Simulation summary

Within HSE06, delafossite CuGaO2 in R-3m is found to have a theoretical smallest direct gap of 3.831 eV. Experiment gives CuGaO2 (Pna21) an optical gap of 1.47 eV (at an unstated temperature, by diffuse reflectance, on a powder).
A (101) film of LaPdBi2 (about 8 Å thick (on the ordered crystal's own axes), with As for the outermost Bi) was studied in PBEsol, where its mean distance to the nearest neighbour equals 2.795 Å, its height between the outermost atoms equals 6.582 Å and its distance from a replaced site to the nearest atom of the rest of the film equals 2.466 Å.
Within HSE06, the neutral Ca vacancy in CaAu2Si2 in I4/mmm, #139 (supercell size: 25 atoms) is found to have a density of states within about 0.4 eV of the Fermi level of 0.301 states/eV per atom.
Within vdW-DF-cx, the (010) face of scandium sesquitelluride in Immm, #71 (17.3 Å thick film) (remark: doubtful: it includes the strain energy of another functional's geometry) is found to have a surface energy of 0.5 J/m2.